Ni5InTe (P4/mmm) by PBEsol => lowest optical-branch frequency at the BZ center (negative for an imaginary mode) 98.32 cm-1, phonon-limited basal-plane resistivity at 300 K 21.50 uOhm cm, phonon-limited resistivity along the c axis at 300 K 14.07 uOhm cm, dimensionless electron–phonon coupling λ_el-ph 0.228, electronic MFP λ_e (T = 300 K) 7.902 nm
D022 VPd3 (I4/mmm), +1% biaxial strain in the (001) plane by LDA (VWN) => electronic density of states near the Fermi level (within about 0.2 eV) 0.896 states/eV per atom, average electron speed at the Fermi level 2.720 10⁵ m/s, max. atomic spin moment m_s 0.088 μ_B
SrCoO6Cl (P312) by DD-RSH-CAM => computed E_g^dir 6.405 eV
Zn4Pt2GaSi (P-6m2) by r2SCAN+rVV10+SOC => electronic density of states near the Fermi level (within about 0.2 eV) 0.146 states/eV per atom
YLuV2O8 (I-4m2) by PBEsol => formation energy from the elements -3.07 eV/atom
orthorhombic bismuth metasilicate (Cmc2_1) by HSE06 => computed E_g 4.00 eV
strontium monotelluride (P6_3/mmc), [11-20] axis strained by +2.4%, remaining dimensions unchanged by revPBE0 => computed E_g^dir 3.703 eV; vs experimental value: unstrained SrTe (Fm-3m): smallest direct gap 3.6 eV (optical spectroscopy)
ScGaAl2N4 (Cmmm) by PBEsol => computed E_g 2.12 eV